Calculated properties

Formula, Symmetry, Theory, Result, experiment
triclinic Cs3Fe4(PO4)4, "P1, No. 1", r²SCAN, theoretical density 3.59 g/cm^3; energy above the lowest-energy combination of other phases 12 meV atom⁻¹; E_coh 5.13 eV/atom; N(EF) 0.50 per eV per atom, -
SmRhGe3, I4mm, r²SCAN, V/N 19.2 Å^3/atom, -
orthorhombic Na2ZrCl6, "Pnnm, No. 58", PBE, V/N 29.4 Å^3/atom, -
triclinic Sc4NiSb4, "P-1, No. 2", r²SCAN, V/N 23.4 Å^3/atom, -
tetragonal Li6GeS, "I4_1/amd, No. 141", HSE06, computed band-gap energy 1.28 eV, -
triclinic Li10Fe2N7, "P1, No. 1", r²SCAN, magnetization M 0.16 Bohr magnetons per atom, -
rhombohedral RbScTe2, "R-3m, No. 166", PBE, magnetization M 0.00 Bohr magnetons per atom, -
ZnTa2O6, P-31m, r²SCAN, V/N 11.6 Å^3/atom, ZnTa2O6 (Pbcn): volume = 11.32 Å³/atom (diffraction)
CsCoO2, I-42d, r2SCAN+rVV10, enthalpy of formation -1.47 eV/atom, -
monoclinic La2CuPtO6, "P2_1/c, No. 14", r²SCAN, computed band-gap energy 0.37 eV, -
orthorhombic LuCo5P3, "Pnma, No. 62", r²SCAN, computed band-gap energy 0.00 eV, -
GdRhO3, Pnma, r²SCAN, V/N 11.7 Å^3/atom, -